Computed values

formula	space group	system	theory	remark	result	experiment
In2GaAlP3Sb	Cm	-	PET-OMAD-S (machine-learned potential)	-	cell volume per atom 24.7 Å^3/atom	-
CuAsTe	Pnma	-	PBEsol	metallic, and in good metals electrons carry most of the heat; the lattice part leaves out scattering by electrons, so may be too high	lowest ω_opt(Γ) (< 0 if imaginary) 34.85 cm^-1; direction-averaged lattice contribution to the thermal conductivity at room temperature 6.710 W/m·K; isotropic average of the lattice thermal conductivity tensor at room temperature in the absence of isotopic disorder 6.806 W/m·K	-
Zr4Al	I4/m	-	LDA	-	cell volume per atom 20.3 Å^3/atom	-
CsRb4Cl5	Immm	-	optB88-vdW	doubtful: it includes the strain energy of another functional's geometry	formation enthalpy -2.20 eV/atom	-
Cr2MoFe	Fm-3m	-	LDA	not the ground state	magnetization M 0.52 μB/atom	-
In5GaAl2O12	P1	+1% (100) biaxial strain	LDA	-	computed smallest direct gap 1.879 eV	-
wolframite-type NiWO4	-	-3% (100) biaxial strain	vdW-DF2	not the ground state	cell volume per atom 11.1 Å^3/atom	unstrained NiWO4 (P2/c): volume 10.65 Å³/atom (diffraction)
GaSbO4	F-43m	-	PBEsol	-	incompressibility 89 GPa	-
D022 MoNi3	-	-	PBEsol+DMFT	-	largest local d moment surviving at long times in the paramagnet 0.218 μ_B; maximum equal-time d-shell moment 1.801 μ_B; mass enhancement m*/m 1.313	-
Sc2Ge2Se7	C2/m	-	r2SCAN	-	mean first-shell distance at the Se site 2.365 Å	-
Sc3PtIn2	P4/mmm	-	HISS	doubtful	electronic DOS in a window of about ±0.2 eV centered on the Fermi energy 0.316 states/eV per atom	-
Mn2FeNi	Pmm2	P = 4 GPa	MEAM (force field)	-	lowest ω_opt(Γ) (< 0 if imaginary) 120.6 cm^-1	-
Ta2SiP	P4mm	-	HSE06	without LO-TO splitting	highest phonon wavenumber at q = 0 (without LO–TO splitting) 349 cm^-1	-
Ga2Al2AsSb3	P3m1	-1% (11-20) biaxial strain	PBEsol	without LO-TO splitting	highest phonon wavenumber at q = 0 (without LO–TO splitting) 334 cm^-1	-
α-PbO2-type GeO2	-	-	HISS	-	cell volume per atom 8.9 Å^3/atom	GeO2 (P42/mnm): volume 9.23 Å³/atom (diffraction)
LaAg5	P6/mmm	-	PBEsol	-	ρph(300 K) in the ab plane 35.09 μΩ·cm; c-axis electron-phonon resistivity at room temperature 12.43 μΩ·cm; λ 0.387; electron mean free path at room temperature 7.243 nm	-
CuGa2AsS2	I-4m2	-	PBEsol	-	G_VRH 37.97 GPa; E_Hill 98.23 GPa; C11 142.1 GPa; C12 34.17 GPa; C13 62.49 GPa; C33 111.1 GPa	-
CaAl2Se4	I-4	-	HSE06	-	cell volume per atom 27.0 Å^3/atom	-
Ca2AgZn	P4/mmm	-	HSE06	without LO-TO splitting	highest phonon wavenumber at q = 0 (without LO–TO splitting) 181 cm^-1	-
Cd5S3Te2	I-4m2	-	r2SCAN	-	cell volume per atom 29.0 Å^3/atom	-
Ti2Al	Cmcm	-	HSE06	-	computed bandgap energy 0.00 eV	-
YNbAl4	F-43m	-	HSE06	without LO-TO splitting	highest phonon wavenumber at q = 0 (without LO–TO splitting) 471 cm^-1	-
Mg7Ga	P-6m2	-	r2SCAN	-	resistivity ρ at 300 K 11.6 μΩ·cm	-
Ga3AlN4	R3m	-	HSE06	-	computed bandgap energy 3.48 eV	Al0.25Ga0.75N (alloy, amorphous): optical gap 4.1 eV (film, from transmission cutoff near 300 nm, UV-visible transmission)